r2SCAN+rVV10 run on ReSTe (space group P-6m2) finished: density of states within about 0.2 eV of the Fermi energy = 0.807 states/eV per atom
HSE06@PBE run on Cs2SnBr3I3 (space group Fmm2), +2.4% biaxial strain in the (100) plane, other dimensions held finished: calculated min. direct gap = 1.442 eV [observed: unstrained Cs2SnBr3I3 (cubic, Fm-3m): band gap 1.43 eV]
HSE06 run on ferroelectric orthorhombic ZrO2, -1% isotropic strain within the (100) plane finished: calculated min. direct gap = 5.683 eV [observed: unstrained ZrO2 (monoclinic, P21/c): smallest direct gap 5.3 eV (electron energy loss spectroscopy)]
PBE run on YPbPSe (space group P4/mmm) finished: V/N = 26.1 Å^3/atom
PBE run on KTaSe3 (space group Pm-3m) finished: V/N = 26.8 Å^3/atom
PBEsol run on SrPt2As2 (space group P4/nmm), -1.5% biaxial strain in the (001) plane finished: out-of-plane strain normal to (001) = 1.865 %
MACE-MPA-0 (machine-learned potential) run on NaLiTe2 (space group P63/mmc) finished: V/N = 28.5 Å^3/atom
PBEsol run on LaCu2 (space group P6/mmm) finished: density of states within about 0.2 eV of the Fermi energy = 0.617 states/eV per atom, mean magnitude of the group velocity on the Fermi surface = 5.356 10⁵ m/s